DFT-r2SCAN gives Zn2SnGeO6 (C2/m) (ε_[001] = -2%, uniaxial) (remark: doubtful) a hole effective mass (harmonic mean over directions) of 1.449 m_0.

PET-OMat-S (machine-learned potential) gives a sheet of HfZrSn2Se8 (+2.4% uniaxial strain along a shortest lattice vector) an E(ε) − E(0) of 4.237 meV/atom and a 2D uniaxial stress σ (positive in tension) of 1.270 N/m.

In experiments on BN (P63/mmc), the band gap is 5.9 eV (hexagonal, direct). HSE03 predicts that h-BN (P63/mmc) has a calculated energy band gap of 4.54 eV.

DFT-PBEsol gives HfNbNi2 (P4/mmm) (remark: without LO-TO splitting) a maximum zone-center phonon frequency (no LO-TO splitting) of 199 1/cm.

GLLB-SC predicts that Ga3P2As (Cc) (-3% (001) biaxial strain, out-of-plane dimension fixed) has a calculated energy band gap of 2.02 eV.

DFT-PBE predicts that GaAlN2 (P3m1) (ordered P3m1 structure with 12% unlike-atom pairs) (remark: doubtful: it includes the strain energy of another functional's geometry) has a relative energy taking the P3m1 atomic ordering with 25% unlike-species pairs as zero of -0.901 meV/atom.

MACE-MPA-0 (machine-learned potential) predicts that AgGaSeS (I2_12_12_1) has a V/N of 23.9 Å3/atom.

MACE-MPA-0 (machine-learned potential) gives GeSi6C (Pm) a heat of formation of 0.19 eV/atom.

DFT-PBEsol gives B2 CoGa (Pm-3m) a mean density of states in a window of roughly ±0.2 eV centred on EF of 0.597 states/eV per atom and a mean Fermi velocity ⟨vF⟩ of 2.774 10⁵ m/s.

PBE+U gives EuAl2Ge2O8 (P-3) a heat of formation of -2.87 eV/atom.

DFT-PBE predicts that tantalum phosphide (TaP) (P-6m2) has a V/N of 15.9 Å3/atom.

DFT-r2SCAN predicts that SrPbZr2O6 (P4/mmm) has a V/N of 14.4 Å3/atom.

DFT-r2SCAN gives Zr2N (P4_2/mnm) a lattice parameter a of 5.415 Å, a c-axis lattice parameter of 3.305 Å, a volumetric mass density of 6.732 g/cm³, a mean nearest-neighbour distance of 2.271 Å, a minimum first-shell coordination distance d_min of N of 2.271 Å and a largest N–ligand distance in the first coordination shell of 2.271 Å.

revPBE gives Ca3FeN3 (P6_3/m) (under biaxial strain of +1% in the (0001) plane) a net magnetization of 0.00 Bohr magnetons per atom.

SevenNet-l3i5 (machine-learned potential) gives tin nitride (Sn3N4) (I-43d) a vt (polycrystal) of 2.686 km s⁻¹ and a θD from elastic constants of 356.4 K.

PET-OMat-S (machine-learned potential) gives Cd2AsBr (R3m) a softest optical mode frequency at q = 0 (negative if unstable) of 32.36 1/cm.

DFT-PBEsol gives Ge7Si (P3m1) (-0.75% uniaxial strain along [11-20]) (remark: without LO-TO splitting) a maximum zone-center phonon frequency (no LO-TO splitting) of 388 1/cm.

When GaAl2N3 (alloy, P63mc) is measured, the band gap is 4.87 eV (film, optical transmittance and reflectance). PBE0@PBE gives GaAl2N3 (C222) a calculated smallest direct gap of 5.252 eV.

In experiments on Mg3As2 (cubic, Ia-3), the band gap is 2.6 eV. DFT-PBEsol gives beta-magnesium arsenide (P-3m1) a calculated smallest direct gap of 0.862 eV.

As measured, Sb2O4 (orthorhombic, Pna21) has a formation enthalpy of -908 kJ/mol. MACE-MPA-0 (machine-learned potential) predicts that beta-antimony tetroxide has a heat of formation of -1.55 eV/atom.

MACE-MPA-0 (machine-learned potential) gives MnGe3Te4 (Cmmm) a bulk elastic modulus of 51 GPa.

DFT (LDA) gives Pb2Si3C3Sn2 (P3m1) a mean density of states in a window of roughly ±0.2 eV centred on EF of 0.332 states/eV per atom.

DFT-PBE predicts that ZrAu4 (Pnma) has a mean density of states in a window of roughly ±0.4 eV centred on EF of 0.335 states/eV per atom.

r2SCAN+D3(BJ) predicts that barium carbide (BaC2) (P6/mmm) has a V/N of 12.9 Å3/atom.

PET-MAD-S 1.6 (machine-learned potential) predicts that BGaAlP3 (Imm2) has a θD from elastic constants of 588.9 K.

RPBE predicts that HfTa3C4 (Pm-3m) (at 5 GPa) has a V/N of 11.5 Å3/atom.

DFT-PBE predicts that strontium carbonate (SrCO3) (Pnma) has an effective mass of electrons of 0.63 m_0.

As measured, CsPbCl3 (Pm-3m) has a Poisson's ratio of 0.373 (cubic perovskite, 323 K, Hill average of single-crystal constants, pulse ultrasonic elastic constants), a longitudinal speed of sound of 2.594 km/s (cubic perovskite, single crystal, 323 K, isotropic Hill average from single-crystal elastic constants, ultrasonic pulse), a transverse speed of sound of 1.166 km/s (cubic perovskite, 323 K, isotropic Hill average from single-crystal constants, pulse ultrasonic elastic constants) and a Debye temperature of 119 K (cubic perovskite, 323 K, from elastic constants, from Hill average velocities, pulse ultrasonic elastic constants). SCAN gives cubic cesium lead chloride (Pm-3m) a VRH Poisson's ratio of 0.319, a vL (polycrystal) of 3.177 km s⁻¹, a vt (polycrystal) of 1.637 km s⁻¹ and a θD from elastic constants of 165.6 K.

DFT-PBEsol gives MnAuSb (P4/nmm) (remark: not the ground state) a heat of formation of 0.30 eV/atom.

DFT-PBE gives CaAl2TiO6 (I-42m) a V/N of 9.7 Å3/atom.

DFT-PBEsol gives Ba8As4OH2 (I4/mmm) (+1% strain along the [001] axis, no transverse cell relaxation) a mean nearest-neighbour distance of 2.817 Å, a minimum first-shell coordination distance d_min of Ba of 2.505 Å and a largest Ba–ligand distance in the first coordination shell of 3.986 Å.

DFT-PBEsol gives NbW3Mo2 (Amm2) (ε_[010] = +0.75%, uniaxial) a V/N of 15.9 Å3/atom.